Computed values

1. Pt2CuAl6 [P-3m1], P = 2 GPa: PBEsol cell volume per atom 16 Å³ per atom
2. Ga4N3As [P3m1]: GFN1-xTB (tight binding) cell volume per atom 16 Å³ per atom
3. RuAl2 [I4/mmm], P = 10 GPa: PET-OMat-S (machine-learned potential) cell volume per atom 13 Å³ per atom
4. Y3Sc2BN6 [P3m1]: PET-OMat-S (machine-learned potential) cell volume per atom 12 Å³ per atom
5. CdZnSn2Sb4 [Ama2]: PBE cell volume per atom 35 Å³ per atom
6. Ba2AgSb [Fm-3m]: LDA cell volume per atom 33 Å³ per atom
7. LuAlO3 [R32]: MACE-MPA-0 (machine-learned potential) cell volume per atom 11 Å³ per atom
8. SnZn3O4 [P3m1]: AM05 cell volume per atom 13 Å³ per atom
9. Ba2BiTaO6 [Fm-3m]: LDA cell volume per atom 15 Å³ per atom
10. δ′-NbN [P63/mmc], +3% uniaxial strain along [0001]: PBE cell volume per atom 11 Å³ per atom; vs measured: unstrained NbN (P63/mmc): volume = 10.55 Å³/atom (diffraction)
11. SrAgSeCl [P4/nmm]: PBEsol cell volume per atom 23 Å³ per atom
12. Co2PdNiP2 [P-62m]: SevenNet-l3i5 (machine-learned potential) cell volume per atom 12 Å³ per atom
13. infinite-layer CaCuO2: PW91 cell volume per atom 12 Å³ per atom
14. VC [P-6m2], +1% biaxial strain in the (0001) plane: MACE-MPA-0 (machine-learned potential) cell volume per atom 10 Å³ per atom; vs measured: unstrained VC (Fm-3m): volume = 9.14 Å³/atom (diffraction)
15. TaNbO5 [Pm]: PET-OMAD-S (machine-learned potential) cell volume per atom 14 Å³ per atom
16. cubic perovskite barium metatitanate, +1.5% isotropic strain within the (110) plane: PBE cell volume per atom 13 Å³ per atom; vs measured: unstrained BaTiO3 (Pm-3m): volume = 12.89 Å³/atom (diffraction)